Crystal & Space group & Case & Functional & Volume [A^3/atom] & measured \\
\hline
CuNb$_5$ & Cmmm & - & HSE & 17 & - \\
AgInSTe & I212121 & - & r²SCAN & 29 & - \\
YV$_2$Ga$_2$ & I4/mmm & at 15 GPa & HISS & 16 & - \\
HfSc$_3$Ga$_4$Sb$_4$ & I4mm & - & HISS & 22 & - \\
cubic double perovskite Sr$_2$IrNiO$_6$ & - & - & GGA-PBEsol & 12 & - \\
LaRuP & P6$_3$/mmc & - & SCAN & 20 & - \\
Y3As2Bi & P-3m1 & - & OFR2 & 26 & - \\
cubic MgRbCl$_3$ & - & - & HSE & 25 & MgRbCl3 (P63/mmc): volume 25.54 Å³/atom (diffraction) \\
rock-salt barium monotelluride & - & - & GGA-PBEsol & 42 & volume 42.62 Å³/atom (diffraction) \\
β-elemental tin & I4$_1$/amd & - & r²SCAN & 28 & volume 27.06 Å³/atom (298 K, diffraction) \\
LaBiO2Te & I4mm & - & MACE-MPA-0+D3(BJ) (machine-learned potential) & 21 & - \\
bismuth oxyselenide & I4/mmm & at 10 GPa & HSE & 17 & Bi2O2Se (I4/mmm) at ambient pressure: volume 18.49 Å³/atom (diffraction) \\